Task: estimate the r²SCAN+rVV10 result for ZnSrI4 (space group I222).
Answer: volume 38.8 Å³ per atom

Task: estimate the r²SCAN's bands with HSE06's correction to the gap (with spin-orbit coupling) result for β-UCdO4 (temperature: 600, doping: 20).
Answer: theoretical band gap with spin-orbit coupling, negative for an overlap 3.58 eV

Q: What does DFT-r2SCAN give for LuB2C2 (space group P4/mbm)?
A: The volume is 9.7 Å³ per atom.
Measurements on it find a volume of 9.76 Å³/atom (diffraction).

Q: What does r²SCAN+rVV10 give for HgK4As2 (space group R-3m)?
A: The static permittivity is 7.7.

Q: What does anisotropic Eliashberg theory in PBEsol give for Cu2Yb (space group Imma)?
A: The superconducting temperature by anisotropic Eliashberg theory is 0.0 K.

Q: What does DFT-HSE06 give for ThHfN2Te (space group I4mm)?
A: The energy of formation is -1.67 eV per atom.

Q: What does r²SCAN+U, averaged at 300 K give for double perovskite La2FeCrO6 (space group R-3)?
A: The mean hole mass is 4.45 mₑ.

Task: estimate the DFT-r2SCAN result for TaSi2 (space group I4/mmm).
Answer: width of the hyperbolic range of photon energy 0.00 eV, chroma C* 3, lightness L* 74, redness a* 1, yellowness b* 3 and least plasma energy over polarisations 5.04 eV